Calculated properties

Crystal & Space group & Case & Theory & Remark & Result & measured \\
\hline
trigonal InAl2P2As & P3m1 & - & PBEsol & - & lowest optical phonon frequency at Γ (imaginary shown as negative) 54.19 cm-1; orientation-averaged phonon thermal conductivity at 300 K 20.76 W/m·K; κ_ph(300 K) perpendicular to the c axis 24.59 W/m·K; c-axis phonon thermal conductivity κ_ph at T = 300 K 13.12 W/m·K; average κ_L at 300 K (isotopically pure) 20.79 W/m·K & - \\
rhombohedral potassium niobate & - & - & RPBE & doubtful & directional harmonic mean hole mass ⟨1/m_h*⟩⁻¹ 1.834 mₑ & - \\
WC-type molybdenum phosphide & - & pressurized to 4 GPa & PBEsol & - & Debye temperature Θ_D from the average sound velocity 616.2 K & MoP (hexagonal WC-type, P-6m2) at ambient pressure: Debye temperature 573 K (single crystal, calorimetric, specific heat) \\
rock-salt SnAs & Fm-3m & at 1.5 GPa & r2SCAN & - & electron-phonon coupling constant λ 0.494; electron MFP at 300 K 11.74 nm & SnAs (Fm-3m) at ambient pressure: electron–phonon coupling constant 0.62 (by McMillan's formula, from transport and heat capacity measurements) \\